Computed values

DFT (PBEsol) predicts that Na4TlCl4Br (R-3m) has a cell parameter a of 4.071 Å and a lattice parameter c of 51.20 Å.
DFT (PBEsol) gives Y substituting for Cd in CdO (F-43m) (25% Y) a cell parameter a of 5.122 Å, a ⟨d_NN⟩ (dopant site, 4-fold coordination) of 2.148 Å and a volume change per atom of 3.309 %.
PBE+D3(BJ) predicts that the point defect Br_{Se} (site 3 of 3) in Ga3InSe3Te (P3m1, no. 156) (1 in 12) (remark: doubtful: the moment doesn't fit the electron count, so bands are partly filled on this k-mesh) has a M_tot per cell of 0.556 μ_B and a largest local magnetic moment (spin contribution) of 0.050 μ_B.
vdW-DF-cx predicts that LiNaNbO6Ta (R3, no. 146) has an electron effective mass of 1.19 mₑ.
DFT (PBEsol) gives a (11-20)-oriented film of Bi (about 12 Å thick) a work function Φ of 4.30 eV.
DFT (PBE) predicts that the neutral point defect Va_{Hg} in CdHgSSe (P3m1, no. 156) (36-atom cell) has a mean outward relaxation of the nearest neighbours around the defect of -0.214 Å and a displacement d_max of the most displaced host atom of 0.270 Å.
MS2 gives a 2D sheet of ordered GaTe0.5S0.5 (remark: doubtful) an electron affinity (EA) of 4.04 eV.
SevenNet-0 (machine-learned potential) gives MoN2Ti (P-3m1, no. 164) a volume per atom of 10.0 A^3/atom.
DFT (PBE) predicts that the (110) surface of CoPtAl2 (P4/mmm) (6.4 Å film) has a N(E) within ~0.2 eV of E_F of 0.480 states/eV per atom, a spin polarisation in the vicinity of the Fermi level of -3.28 % and a largest local magnetic moment (spin contribution) of 0.380 μ_B.
PET-OMAD-S (machine-learned potential) predicts that Al2As3Ga4NP2 (C2, no. 5) has a shear modulus (VRH average) of 44.28 GPa, a Hill-averaged Young's modulus of 112.6 GPa, a highest zone-center phonon frequency of the computed cell of 572.2 cm⁻¹, a mixing energy relative to Ga2AlAs2P and Ga2AlN2P in the I-4m2 structure of 45.98 meV per atom, a Poisson's ratio ν_H in the Hill approximation of 0.271 and a theoretical Vickers hardness (H_v, empirical model) of 6.686 GPa.
As measured, CuZr2 (I4/mmm) has a volume of 19.33 Å³/atom (diffraction). EAM (force field) predicts that tetragonal CuZr2 has a volume per atom of 19.8 A^3/atom.
DFT (PBEsol) predicts that LiSiY (10-10) (P-62m, no. 189) (6.0 Å film) has a mean nearest-neighbor separation of 2.704 Å, a film thickness (nucleus to nucleus) of 4.849 Å and a smallest interatomic separation of 2.586 Å.
HSE06@PBE gives LuNbO4 (P2/c, no. 13) a calculated minimum vertical band gap of 5.699 eV.
r2SCAN meta-GGA predicts that the neutral point defect Va_{N} (next to 2 Al and 4 Sc) in ordered Sc0.5Al0.5N (C2/m, no. 12) (24-atom cell, from the pure elements) has a defect formation enthalpy ΔH_f of 4.26 eV.
PBEsol+D3(BJ) gives a 2D sheet of CuInTe2 (P-4m2, no. 115) (1 layer) an electron affinity (EA) of 3.62 eV.
MACE-MPA-0 (machine-learned potential) predicts that the point defect Si_{B} (site 1 of 2) in As3B2Ga (P3m1, no. 156) (1 in 8) has a ΔE_sub of -0.16 eV.
DFT (PBE) predicts that Al3GaIn4O12 (R3, no. 146) has a θ_D from elastic constants of 561.5 K.
DFT (PBE) gives GeMg5 (10-10) (R32, no. 155) (7.8 Å film) a work function Φ of 3.54 eV.
DFT (PBEsol) gives NbO12Sc2Sr4Ta (I4/mmm, no. 139) a ΔH_f of -3.18 eV atom⁻¹.
In the lab, WSSe (P3m1) shows an optical gap of 1.84 eV (film, 1 layer, photoluminescence band centre). HSEsol predicts that WSSe (P-3m1) has a calculated band-gap energy of 1.19 eV.
r2SCAN meta-GGA gives LuNaS2 (11-20) (R-3m, no. 166) (5.8 Å film) a mean nearest-neighbor separation of 2.642 Å, a film thickness (nucleus to nucleus) of 3.958 Å and a smallest interatomic separation of 2.544 Å.
DFT (PBE) predicts that the point defect Sc_{Nb} in a sheet of NbS4W (1 in 6) (remark: doubtful: it includes the strain energy of another functional's geometry) has a ΔE_sub of 0.26 eV.
rev-vdW-DF2 predicts that a 2D sheet of HgPbSe2 (R3m, no. 160) (1 layer) (remark: doubtful) has an ionization energy of 5.95 eV.
PET-OMAD-S (machine-learned potential) gives Cl9Cs3Pb2Sr (P-3m1, no. 164) (remark: doubtful: the cell and its end members may not have kept one structure) a mixing energy relative to CsPbCl3 and CsSrCl3 in the Pm-3m structure of 6.358 meV per atom.
In experiments on bulk W0.5Mo0.5Se2 (alloy, P63/mmc), the smallest direct gap is 1.56 eV (optical absorption at room temperature). PBE+D3(BJ) gives a 2D sheet of ordered W0.5Mo0.5Se2 (C2/m, no. 12) (2 layers) a calculated minimum vertical band gap of 1.319 eV.
DFT (PBEsol) gives CuNi2O4 (Fd-3m, no. 227) (remark: doubtful: it includes the strain energy of another functional's geometry) a ΔH_f of -0.86 eV atom⁻¹.
mBJ predicts that AlGaIn4N6 (Cm, no. 8) has a hole effective mass (harmonic mean over directions) of 0.505 mₑ.
PBE0+D3(BJ)-ATM gives the (11-20) surface of ScCdInO4 (R3m) (3.4 Å film) a calculated minimum vertical band gap of 4.289 eV.
MACE-MPA-0 (machine-learned potential) predicts that the neutral point defect Ag_{Al} in AgAl (R-3m, no. 166) (32-atom cell, Al-rich) has a defect formation enthalpy ΔH_f of 0.02 eV.
PBE0@PBE gives cubic ClCsO4 (001) (12.1 Å film) an electron affinity (EA) of 0.68 eV.
DFT (PBEsol) gives Al4GaP3Sb2 (R3m, no. 160) a cell parameter a of 4.055 Å, a lattice parameter c of 49.93 Å, a density ρ of 3.602 g/cm³, a mean nearest-neighbor separation of 2.438 Å and a smallest interatomic separation of 2.366 Å.
DFT-LDA gives a neutral Y vacancy in YSc2N3 (P4/mmm) (48-atom cell) (remark: doubtful) a M_tot per cell of 0.478 μ_B and a largest local magnetic moment (spin contribution) of 0.067 μ_B.